DFT results

| Crystal | Space group | Case | Theory | Remark | Result | observed |
|---|---|---|---|---|---|---|
| cubic calcium zirconate | #221 | on the lattice of CaGeO3 | rigid-ion Morse (force field) | without LO-TO splitting | highest-frequency Γ mode without LO–TO splitting 1651 cm^-1 | - |
| Mg2Pd3Sb | P-3m1 | -2.4% biaxial strain in the (0001) plane | HSE | - | lowest optical phonon frequency at Γ (imaginary shown as negative) 75.52 cm^-1 | - |
| trigonal La3SbBi2 | #164 | - | HSE | - | density of states N(E) averaged over approximately EF ± 0.2 eV 0.081 states/eV per atom; polycrystalline shear modulus in the Voigt-Reuss-Hill approximation 31.14 GPa; Young's modulus (Voigt–Reuss–Hill average) 78.06 GPa; C11 91.95 GPa; C12 27.14 GPa; C13 39.25 GPa | - |
| trigonal Sr2LaFeRu2O9 | #164 | - | vdW-DF-C09 | - | magnetic moment per atom 0.60 Bohr magnetons per atom | - |
| tetragonal Zr3AgZn2 | #123 | - | GGA-PBEsol | - | volume 18.4 Å^3/atom | - |
| orthorhombic HfSi2GeO8 | #65 | - | GGA-PBEsol | - | static dielectric constant 19.3 | - |
| cubic ScWV4 | #216 | - | RPA@r2SCAN | - | E_form 0.14 eV per atom | - |
| InAlBAs3 | Pmn21 | on the lattice of InAlBP3 | HSE | - | calculated minimum direct energy gap 0.770 eV | - |
| tetragonal cerium dicarbide | #139 | - | SevenNet-0 (machine-learned potential) | - | volume 15.0 Å^3/atom | volume = 16.21 Å³/atom (diffraction) |
| triclinic Rb2In2SiGe3O12 | #1 | on the lattice of K2In2SiGe3O12 | HISS+SOC | - | calculated minimum direct energy gap 5.833 eV | - |
| Ti3Fe2Ga3 | P-62m | - | HSE | - | lowest optical phonon frequency at Γ (imaginary shown as negative) 124.7 cm^-1 | - |
| tetragonal Ba2CuO2F2 | #139 | +5.4% shear strain between [110] and [001] | HSE | - | density of states N(E) averaged over approximately EF ± 0.2 eV 0.085 states/eV per atom; energy relative to the unstrained structure 3.794 meV per atom; shear stress component 1.406 GPa | - |